DFT results

[r2SCAN+U] CsCuF4 (C2/c, monoclinic): mean atomic volume = 17 Å3/atom
[DFT-r2SCAN] AlGaPt (R-3m, rhombohedral): mean atomic volume = 17 Å3/atom
[r2SCAN+rVV10] Mg4O5Sr (I4, tetragonal): mean atomic volume = 11 Å3/atom
[DFT-r2SCAN] Li6O4 (P-3m1, trigonal): mean atomic volume = 8 Å3/atom
[DFT-r2SCAN] Cu2O4RuZn (C2/m, monoclinic): mean atomic volume = 12 Å3/atom
[r2SCAN+U+rVV10] CrF7W (C222_1, orthorhombic): mean atomic volume = 12 Å3/atom
[r2SCANh] tetragonal sodium thioantimonate: mean atomic volume = 23 Å3/atom; vs lab value: volume 23.39 Å³/atom (diffraction)
[DFT-r2SCAN] Ga2O2Ti (Pmma, orthorhombic): mean atomic volume = 14 Å3/atom
[DFT-r2SCAN] Be3Si3TiZr2 (P-62m, hexagonal): mean atomic volume = 14 Å3/atom
[DFT-r2SCAN] B2Mo2W (Cmmm, orthorhombic): mean atomic volume = 11 Å3/atom
[DFT-r2SCAN] Y2BeSi2 (Cmcm): mean atomic volume = 19 Å3/atom
[r2SCAN+rVV10] AsFTe (Cmc2_1, orthorhombic): mean atomic volume = 23 Å3/atom